Simulation summary

According to r²SCAN, ZrMnO4 (P21/c) has an average distance from the Zr site to its 6 nearest neighbors of 2.086 angstrom.
At the v2-sregTM level, Ba$_2$Nb$_5$O$_9$ (P4/mmm, No. 123) (biaxially strained by +2.25% in the (100) plane) shows a calculated E$_g$ of 0.0 eV.
According to PBE0, wurtzite indium monoarsenide (+2% [0001] uniaxial strain) (remark: doubtful: the result may have an error that comes from the set-up or the analysis) has a mean atomic volume of 29 Å³ per atom. Experimentally, unstrained InAs (F-43m) has a volume of 27.79 Å³/atom (diffraction).
At the PET-OMat-S (machine-learned potential) level, Co$_4$CuAg (P4/mmm, No. 123) shows a heat of formation of 0.2 eV atom⁻¹.